palladium diselenide (Pa-3, no. 205), input geometry: Pbca | rVV10 | energy of formation: -0.24 eV per atom
YScSi2O7 (C2/m, no. 12), C2 configuration, 67% heteroatomic pairs | r2SCAN | energy of formation: -3.48 eV per atom
BaSrRu2O6 (Imm2, no. 44) | LDA | energy of formation: -2.13 eV per atom
Pb2Zr2SSe5 (Amm2) | SevenNet-l3i5 (machine-learned potential) | energy of formation: -0.91 eV per atom
lead metaantimonate (R3, no. 146) | PBEsol | energy of formation: -1.19 eV per atom
GaInAsN (R3m, no. 160) | PET-OMAD-S (machine-learned potential) | energy of formation: 0.16 eV per atom
CoNiIn (P3m1, no. 156) | rSCAN (remark: doubtful: it includes the strain energy of another functional's geometry) | energy of formation: 0.12 eV per atom
Ti2P2As3Br3 (Cm, no. 8) | PBE+D3(BJ) | energy of formation: -0.48 eV per atom
Hg4SSe2Te (P3m1) | r2SCAN | energy of formation: -0.21 eV per atom
NbReS2Se2 (P-6m2, no. 187) | revTPSS (remark: doubtful: it includes the strain energy of another functional's geometry) | energy of formation: -0.63 eV per atom
B2 YZn (Pm-3m) | WC | energy of formation: -0.37 eV per atom [measured: formation enthalpy -89.7 kJ/mol (give or take 0.023, extrapolated from higher temperatures, at 298 K, from the vapour pressure of zinc)]
AlGaCuS4, two-dimensional (2D) nanosheet | PET-OMAD-S (machine-learned potential) | energy of formation: -0.64 eV per atom